Ba2SrAg (P4/mmm) | PBEsol | compression modulus: 16 GPa
LaYO3 (lanthanum yttrium oxide) (P-6m2) | HSE06 | atomic volume: 20.5 A^3/atom
AgAlS2 (silver aluminum sulfide) (R-3m), under biaxial strain of +2% in the (0001) plane | PBEsol on HSE06 bands with spin–orbit coupling | orientation-averaged electron mobility at room temperature: 234.2 cm2/V·s | average in-plane electron mobility at room temperature (strain plane): 231.6 cm2/V·s | out-of-plane electron mobility at room temperature under in-plane strain: 239.6 cm2/V·s | Tr(μh)/3 at room temperature: 37.46 cm2/V·s | μp (∥ strained plane, avg., 300 K): 42.34 cm2/V·s | μh,⊥ (⊥ to strained plane, T = 300 K): 27.71 cm2/V·s
In2Ga2BAs5 (I-4m2), +3% uniaxial strain along [110] | GAM (remark: without LO-TO splitting) | top zone-centre optical mode: 501 1/cm
Hf2TaSe4Te2 (P3m1), uniaxial strain ε = +1% along [1-100] | r2SCAN+D3(BJ) | a-axis lattice constant: 3.758 angstrom | lattice parameter c: 19.24 angstrom | crystallographic density Dx: 7.871 g/cc | mean distance to the closest neighbouring atom: 2.688 angstrom | shortest Hf–neighbor distance in the first coordination shell: 2.639 angstrom | distance from hafnium to the furthest atom in its first coordination sphere: 2.871 angstrom
ClF (P21/c), at 4.5 GPa | r2SCAN+D3(BJ) | calculated smallest direct gap: 2.132 eV
Cs2PbF6 (P-3m1), 4.5 GPa | HSE06 | calculated band gap: 5.93 eV
Y2Ag2Se3S (Cm) | PBEsol | compression modulus: 50 GPa
In3GaAs3Bi (R3m) | SG4 | E_f: -0.08 eV/atom
LaAuAs (P63/mmc) | r²SCAN | crystallographic density Dx: 9.504 g/cc | mean distance to the closest neighbouring atom: 2.801 angstrom | a-axis lattice constant: 4.401 angstrom | lattice parameter c: 8.557 angstrom | average nearest-neighbor distance at the 3-coordinate Au site: 2.541 angstrom
MgCu2SiSe4 (I-42m) | PBEsol+D3(BJ)-ATM | C33: 86.56 GPa | C44: 32.59 GPa | Poisson's ratio (Hill): 0.356 | isotropic aggregate VP: 4.620 km/s | shear sound speed (polycrystalline): 2.183 km/s | Debye temperature (elastic): 265.3 K
SrGeS2 (R-3m) | TASK (remark: doubtful) | hole eff. mass (directional harmonic avg.): 0.551 m_0
Ti4TaWAl6 (C2/m) | r2SCAN+D3(BJ)-ATM | E_f: -0.36 eV/atom
Hf3Co4Zn (R-3m) | PBEsol (remark: without LO-TO splitting) | top zone-centre optical mode: 217 1/cm
Nb2WSi6 (C222) | rSCAN | calculated band gap: 0.00 eV
LaRu2Si2N (I4/mmm) | LDA | N(E) within ~0.4 eV of EF: 0.373 states/eV per atom
Cd4ZnSe2Te3 (R3m) | r²SCAN (remark: without LO-TO splitting) | top zone-centre optical mode: 215 1/cm
3R-niobium diselenide, uniaxial strain ε = -1.5% along [11-20] | r2SCAN+D3(BJ) | atomic volume: 21.9 A^3/atom [experiment: unstrained NbSe2 (R3m): volume 21.62 Å³/atom (diffraction)]
Zr8Pt2AgAu (I4/mmm) | PBEsol | compression modulus: 136 GPa
V2SiMoC4 (P3m1) | LAK | N(E) within ~0.2 eV of EF: 0.473 states/eV per atom
Sc8Zr2ZnHg (I4/mmm), under uniaxial strain of +2% in the [110] direction, other dimensions fixed | PBEsol | wavenumber of the lowest-lying optical phonon at the Brillouin zone centre (negative if imaginary): 58.87 1/cm
SrRh2Sb2 (P3221) | HSE12s | calculated band gap: 0.00 eV
CsAgI2 (P4/nmm) | PET-MAD-S 1.6 (machine-learned potential) | compression modulus: 12 GPa
LaSc2Ga3 (P4/mmm) | WC | N(E) within ~0.2 eV of EF: 0.521 states/eV per atom